At the DFT (LDA) level, KLaHf2O6 in Amm2 (remark: doubtful: it includes the strain energy of another functional's geometry) shows a formation energy of -3.66 eV atom⁻¹.
At the PET-OMat-S (machine-learned potential) level, In4Sn4Bi3Sb in P-43m, No. 215 shows a volume per atom of 34.6 Å^3/atom.
According to HSE03, C10F4N4S4 in P21/c, No. 14 has a computed lowest direct band-gap energy E_dir of 1.952 eV.
At the EAM (force field) level, FeCo4Pt in P6/mmm, No. 191 shows a softest optical mode frequency at q = 0 (negative if unstable) of -93.02 cm^-1.
According to revTPSS, TaSn2PtTe8 in P3m1, No. 156 has a computed bandgap energy of 0.00 eV.
According to DFT-PBEsol, NbGe2 in I4/mmm, No. 139 (ε_biax = +0.75% in the (001) plane) has a volume per atom of 16.1 Å^3/atom.
According to HSE12s, C6H12N3OP in R3m, No. 160 (under 4 GPa) has a computed lowest direct band-gap energy E_dir of 5.826 eV and a directionally averaged hole effective mass (harmonic mean) of 1.786 m0.
According to DFT-r2SCAN, Y2Ni3MnGe4 in P-4m2 (-1.6% biaxial strain in the (001) plane) has a volume per atom of 16.1 Å^3/atom.
According to DFT-r2SCAN, Fe4CoPt3 in P4/mmm, No. 123 has a formation energy of -0.29 eV atom⁻¹.
According to MN12-SX, POFCl2 in P21/c, No. 14 has a computed bandgap energy of 7.11 eV.
According to PBEsol+SOC, Ni5Co2Sn in I4/mmm, No. 139 has a computed bandgap energy of 0.00 eV.
At the DFT-r2SCAN level, C3H12AlN in R3m, No. 160 (ε_biax = +1.2% in the (11-20) plane) shows an electron effective mass m* of 1.58 m0.
According to vdW-DF3-opt2, ordered MoS1.5Se0.5 in R3m, No. 160 has a computed lowest direct band-gap energy E_dir of 0.982 eV.
At the DFT-PBEsol level, ordered RbKMgSn0.5Si0.5 in Amm2, No. 38 (constrained to the Rb2K2Cd2SnSi lattice) (remark: doubtful: the gap is so narrow that the bands may be inverted) shows an electron effective mass m* of 0.12 m0.
At the DFT-HSE06 level, ordered K0.5Rb2.5CuBr2 in C2/m, No. 12 (constrained to the KRb5Au2Br4 lattice) shows a computed bandgap energy of 2.57 eV.
According to WC, epsilon-Cu3Sn in Pmmn, No. 59 (+2.4% strain applied along the [010] axis) has a DOS within ~0.2 eV of EF of 0.258 states/eV per atom.
According to DFT-PBEsol, Pt4NiGa in Cmmm, No. 65 (ferromagnetic (010) planes stacked antiferromagnetically) has a volume per atom of 14.0 Å^3/atom.
At the DFT-r2SCAN level, Ti2Rh4Ni2B in I4/mmm (-1% uniaxial strain along [110]) shows a mean lateral strain ε_lat of 0.360 %.
At the MVS level, Ni2Ag3 in I4/mmm, No. 139 shows a DOS within ~0.2 eV of EF of 0.799 states/eV per atom, a spin polarization around the Fermi energy of -67.18 % and a largest single-site spin moment (m_max) of 0.679 μB.
At the DFT-HSE06 level, NaTbO2 in R-3m, No. 166 shows a computed bandgap energy of 4.54 eV.
According to DFT-r2SCAN, sanmartinite (ZnWO4) (under 5 GPa) has a volume per atom of 10.7 Å^3/atom. In the lab, ZnWO4 (P2/c) at ambient pressure shows a volume of 11.03 Å³/atom (diffraction).
According to DFT-r2SCAN, KAc2OsSe6 in Fm-3m, No. 225 has a formation energy of -0.99 eV atom⁻¹.
According to revTPSS, MnPt4Pd3 in I4/mmm has a volume per atom of 14.6 Å^3/atom.
At the DFT-HSE06 level, Hf3Ge2 in P4/mbm, No. 127 (ε_biax = -3.6% in the (001) plane, all other strains zero) shows a DOS within ~0.2 eV of EF of 0.446 states/eV per atom, a ΔE vs. the undeformed cell of 60.75 meV atom⁻¹ and an average in-plane normal stress (+ tensile, − compressive) of -15.55 GPa.